Computed values

Au2 P1 Se1 in R-3m by rVV10 (remark: doubtful: it includes the strain energy of another functional's geometry) => formation energy 0.19 eV atom⁻¹
C40 TiSi2 in P6222 by HSE06 hybrid DFT => mean atomic volume 13.9 Å³/atom; vs measured: TiSi2 (Fddd): volume = 14.14 Å³/atom (diffraction)